We ran PBE+D3 on a (110)-oriented 3C-SiC surface (F4̄3m, No. 216) (H-terminated 7.7 Å slab) and found that its IP is 5.1 eV.

When the (100) surface of Li2MgZrO4 (I-4m2) (10.5 Å film) is calculated with DFT-HSE06, the CBM depth below vacuum is 1.5 eV.

We ran DFT-PBEsol on a (010)-oriented TiMoSi₂ surface (P2₁/m, No. 11) (film thickness 4.0 Å) and found that its electronic DOS in a window of about ±0.2 eV centered on the Fermi energy is 0.732 states/eV per atom.

When the (110) surface of Pb2SSe (P4/mmm) (12.0 Å film) is calculated with DFT-PBEsol, the theoretical smallest valence-to-conduction band gap at the same k-point is 0.965 eV. In experiments on bulk PbS0.5Se0.5 (alloy, Fm-3m), the band gap is 0.33 eV (300 K).

We ran DFT-PBE on a substitutional Ga impurity at the Si site (Ga_Si) (next to 3 Ge and 1 Si) in GeSi₂ (P3m1, No. 156) (1 in every 16 substituted) and found that its energy of substitution is 0.3 eV.

When NaSc₃HgSbAs₃ (R3m, No. 160) is calculated with vdW-DF-C09, the CBM effective mass is 0.14 mₑ.

When a sheet of Ti2N2ClBr (Pmm2) (1 layer) is calculated with PBE+D3(BJ), the cleavage energy is 0.3 J/m^2.

We ran PET-MAD-S 1.6 (machine-learned potential) on Cd2TeSe (P-4m2) and found that its highest phonon frequency at q = 0 for the cell used in the calculation is 165.5 cm⁻¹ and its mixing enthalpy with respect to F4̄3m CdSe and F4̄3m CdTe is 13.65 meV per atom.

We ran DFT-PBEsol on a (110)-oriented B2 HfRu surface (Pm3̄m, No. 221) (film thickness 4.5 Å) and found that its average nearest-neighbor distance ⟨dNN⟩ is 2.622 Å, its vertical distance between the film's topmost and bottommost nuclei is 2.219 Å and its minimum distance between any two atoms is 2.622 Å.

When a substitutional Sb impurity at the Sn site (Sb_Sn) in Mg₂SnPCl₃ (P4/mmm, No. 123) (1 in every 4 substituted) is calculated with DFT-PBE, the energy of substitution is 1.1 eV.

When W₃MoO₁₂ (P4mm, No. 99) is calculated with DFT-HSE06, the theoretical largest energy gap near the Fermi level is 1.164 eV and the theoretical energy of the lowest unoccupied state relative to the highest occupied state is 1.164 eV.

When a neutral O vacancy defect (Vac_O) (4-fold site) in hexagonal La₂O₃ (supercell size: 30 atoms, chemical potential limit: La-rich) is calculated with DFT-PBE (remark: doubtful: it includes the strain energy of another functional's geometry), the defect formation energy is 0.9 eV.

We ran PBE+D3(BJ) on a (010)-oriented AuCuSn₂ surface (Imm2, No. 44) (film thickness 15.7 Å) and found that its electronic DOS in a window of about ±0.2 eV centered on the Fermi energy is 0.488 states/eV per atom.

When Hf₄SnGeSi₂O₁₆ (P4̄m2, No. 115) is calculated with DFT-PBEsol, the ΔHf is -2.9 eV/atom.

We ran DFT-PBE on a neutral Ga vacancy defect (Vac_Ga) (site 2 of 2) in InGa₂Al₃N₆ (Cm, No. 8) (36-atom cell, chemical potentials of the pure elements) and found that its defect formation energy is 6.7 eV.

We ran DFT-PBE on CoPtNi (P3m1, No. 156) and found that its magnetization M is 0.9 μ_B/atom.

When a (112̄0)-oriented ZnGePAs surface (R3m, No. 160) (film thickness 7.8 Å) is calculated with DFT-PBEsol, the theoretical smallest valence-to-conduction band gap at the same k-point is 0.687 eV.

We ran DFT-PBE on a two-dimensional crystal of FeS and found that its electronic DOS in a window of about ±0.4 eV centered on the Fermi energy is 0.590 states/eV per atom.

When GeSiS₃O (P1, No. 1) is calculated with DFT-PBE, the hole conductivity effective mass (directional harmonic mean) is 1.428 mₑ and the mixing enthalpy with respect to I4̄ GeSiO₄ and I4̄ GeSiS₄ is 45.80 meV per atom.

When a (0001)-oriented 4H-Ge surface (H-terminated 13.1 Å slab) is calculated with DFT-PBEsol, the theoretical energy band gap is 0.2 eV.

When AuCu2Al (Pmmm) is calculated with DFT-PBEsol, the a is 2.893 Å, the lattice parameter b is 3.473 Å, the unit-cell parameter c is 5.455 Å, the D_calc is 10.63 g/cc, the average nearest-neighbor distance ⟨dNN⟩ is 2.590 Å and the minimum distance between any two atoms is 2.539 Å.

When TaNbW₁₂ (Cmmm, No. 65) is calculated with PET-MAD-S 1.6 (machine-learned potential), the ΔHf is 0.0 eV/atom.

We ran DFT-PBEsol on a two-dimensional crystal of Zr₃HfSe₈ and found that its CBM depth below vacuum is 5.0 eV.

When ScCdSn (P6̄2m, No. 189) is calculated with DFT-PBE, the mean atomic volume is 24 Å³/atom.

When Al3BP4 (P-43m) is calculated with DFT-r2SCAN (remark: doubtful: it includes the strain energy of another functional's geometry), the mixing enthalpy with respect to F4̄3m BP and F4̄3m AlP is 172.8 meV per atom.

We ran DFT-PBEsol on Sr6AlInN6 (P-6) and found that its CBM effective mass is 0.18 mₑ.

When a (110)-oriented ScAg₂Al surface (Fm3̄m, No. 225) (film thickness 6.9 Å) is calculated with DFT-PBE (remark: doubtful: it includes the strain energy of another functional's geometry), the γ_surf is 1.3 J/m^2.

When a two-dimensional crystal of HfZrS₆ (Pm, No. 6) (2 monolayers) is calculated with PBE+D3(BJ) (remark: doubtful), the CBM depth below vacuum is 5.0 eV.

We ran DFT-PBE on a (001)-oriented C49 ZrSi₂ surface (film thickness 9.2 Å) and found that its γ_surf is 1.5 J/m^2.

When a two-dimensional crystal of PbSb₂Te₄ (R3̄m, No. 166) (layer count 1) is calculated with DFT (LDA), the IP is 5.3 eV.

We ran DFT-PBEsol on a neutral Al vacancy (site 3 of 3) in LiAl5O8 (Pmna) (28-atom cell) and found that its total spin magnetic moment of the cell is 3 μ_B and its maximum local spin moment is 0.414 μ_B.

When a (112̄0)-oriented ilmenite NaBiO₃ surface (R3̄, No. 148) (film thickness 5.6 Å) is calculated with DFT-r2SCAN, the average nearest-neighbor distance ⟨dNN⟩ is 2.083 Å, the vertical distance between the film's topmost and bottommost nuclei is 5.097 Å and the minimum distance between any two atoms is 1.961 Å.